{"compound": "ordered In0.75Al0.25P", "space_group": "R3m", "method": "r²SCAN", "a [Å]": 4.098, "c-axis lattice parameter [Å]": 40.23, "crystal density [g/cm3]": 4.216, "mean nearest-neighbor separation [Å]": 2.480}
{"compound": "GaZn3Ni3", "space_group": "R-3m", "method": "PET-OMat-S (machine-learned potential)", "softest optical mode frequency at q = 0 (negative if unstable) [cm⁻¹]": 79.44}
{"compound": "pyrite-type SnO2", "space_group": "Pa-3", "system": "+1.5% shear strain between [110] and [001]", "method": "HISS", "calculated energy gap [eV]": 4.07, "experimental value": "unstrained SnO2 (P42/mnm): band gap 3.6 eV (bulk)"}
{"compound": "GaAuLaCa", "space_group": "F-43m", "method": "DFT-LDA", "average volume per atom [Å³/atom]": 23.8}
{"compound": "AlBPSb", "space_group": "P3m1", "system": "+2% (0001) biaxial strain", "method": "PBEsol on HSE06 bands+SOC", "spherically averaged electron mobility μn (300 K) [cm²/(V s)]": 331.1, "electron mobility μn (avg. in strained plane, T = 300 K) [cm²/(V s)]": 339.7, "cross-plane electron mobility (normal to the strained plane, 300 K) [cm²/(V s)]": 313.8, "μp at 300 K (isotropic average) [cm²/(V s)]": 1078, "mean μp within the strained plane at T = 300 K [cm²/(V s)]": 1398, "μh,⊥ (⊥ to strained plane, T = 300 K) [cm²/(V s)]": 439.0}
{"compound": "ordered K1.25Li0.75O", "space_group": "P-43m", "method": "MACE-MPA-0 (machine-learned potential)", "remark": "doubtful: the cell and its end members may not have kept one structure", "energy of mixing ΔE_mix (reference states: Li2O and K2O, both in space group Fm-3m) [meV/atom]": 298.6}
{"compound": "Ga4AlN5", "space_group": "Imm2", "method": "r2SCAN0", "calculated Eg (direct) [eV]": 4.413, "experimental value": "Al0.2Ga0.8N (alloy, wurtzite, P63mc): band gap 3.88 eV (film, 295 K, optical transmission)"}
{"compound": "Au3Co", "space_group": "R-3m", "method": "GGA-PBEsol", "polycrystalline P-wave velocity [km/s]": 3.588, "speed of sound (shear waves, polycrystal) [km/s]": 1.398, "Debye temperature from elastic wave velocities [K]": 188.8}
{"compound": "Ga2Cu2Se3S", "space_group": "C2", "method": "MS-B86bl", "orientationally averaged effective hole mass (harmonic average) [mₑ]": 0.204, "energy of mixing ΔE_mix (reference states: CuGaSe2 and CuGaS2, both in space group I-42d) [meV/atom]": 4.476}
{"compound": "ZrTi3Ta4Si4", "space_group": "Amm2", "method": "TM", "electronic density of states near the Fermi level (within about 0.4 eV) [states/eV per atom]": 0.574}
{"compound": "BaCsF3", "space_group": "R3c", "method": "GGA-PBEsol", "formation energy [eV atom⁻¹]": -3.36}
{"compound": "Si2SnGe", "space_group": "Cc", "system": "+1% uniaxial strain along [001]", "method": "LAK", "energy difference ΔE with respect to the unstrained lattice [meV/atom]": 1.015, "σ_uniaxial (tensile > 0) [GPa]": 1.317}